Within DFT (LDA), ordered Mg0.2Zn0.8O [#44] is found to have a theoretical largest gap near EF of 0.969 eV and a theoretical energy gap between occupied and unoccupied states of 0.969 eV. Experiment gives Mg0.2Zn0.8O (wurtzite, P63mc) a band gap of 3.58 eV (film, 300 K, UV-Vis transmittance and reflectance). A neutral Zn interstitial in CdZnS2 [P3m1] (36-atom cell) was studied in DFT-PBEsol, where its displacement d_max of the most displaced host atom equals 0.776 Å. Within PBE+D3(BJ), a sheet of In2SeS [R3m] (3 layers) is found to have a mean nearest-neighbor separation of 2.598 Å, a vertical height h between the lowest and highest atoms of 21.62 Å and an average spacing between neighboring layers of 8.172 Å. Within DFT-PBE, WGeSi [#8] is found to have a density of electronic states g(E) within roughly 0.4 eV on either side of the Fermi level of 0.212 states/eV per atom. Mg3Li2Au [#164] was studied in DFT-PBEsol, where its density of electronic states g(E) within roughly 0.2 eV on either side of the Fermi level equals 0.340 states/eV per atom. Within DFT (LDA), the (110) surface of SnSiGe2 [I-42d] (4.2 Å film, hydrogen-capped) is found to have an ionization potential (IP) of 4.8 eV. Within DFT-PBEsol, a neutral titanium monovacancy (site 3 of 3) in NbTi3Si4 [#47] (supercell size: 32 atoms, reference: pure elements) (remark: doubtful: it includes the strain energy of another functional's geometry) is found to have a defect formation energy of 2.3 eV. Within DFT-r2SCAN, bromine on the chlorine site in a sheet of ZrNCl (sublattice concentration 1/8) (remark: doubtful: it includes the strain energy of another functional's geometry) is found to have an energy of substitution of 0.4 eV.